Computed values

With GGA-PBEsol, we obtain for CrTiNbN3 in P3m1 (-2% biaxial strain in the (11-20) plane) a volume of 9 Å³ per atom.
With DFT-LDA, we obtain for zinc-blende ZnS in F4̄3m, cubic (+2.4% (001) biaxial strain) a volume of 19 Å³ per atom. Experiment gives unstrained ZnS (F-43m) a volume of 19.84 Å³/atom (diffraction).
With MACE-MPA-0 (machine-learned potential), we obtain for CoIr₂NiSi₄ in Pm, monoclinic (external pressure of 12 GPa) (remark: doubtful: it relaxed to a cell whose proportions differ from the given one's by over 8%) a volume of 13 Å³ per atom.
Calculations on Na₆AsPO₈ in P23, cubic (external pressure of 5 GPa) with PET-OMat-S (machine-learned potential) yield a volume of 13 Å³ per atom.